Al2As2GaIn3Sb4 (C2) by r2SCAN meta-GGA => atomic volume 24 Å^3/atom
Pd3Pt5 (I4/mmm) by PET-OMat-S (machine-learned potential) => atomic volume 15 Å^3/atom
TaSi2 (I4/mmm) by DFT (PBEsol) => atomic volume 14 Å^3/atom [experiment: TaSi2 (P6422): volume = 14.47 Å³/atom (diffraction)]
ordered Sn0.25Ge0.25Si0.5O2 (C2) by DFT (PBE) => atomic volume 16 Å^3/atom
HfO6RuSr2 (I4/m) by DFT (PBEsol) => atomic volume 13 Å^3/atom
ordered Ta0.5Nb0.5As2 (Cm) by r2SCAN meta-GGA => atomic volume 18 Å^3/atom
P2Zr (Pnma) by DFT (PBEsol) => atomic volume 16 Å^3/atom [experiment: volume = 16.69 Å³/atom (diffraction)]
AsSbSiZn (R3m) by DFT (PBE) => atomic volume 26 Å^3/atom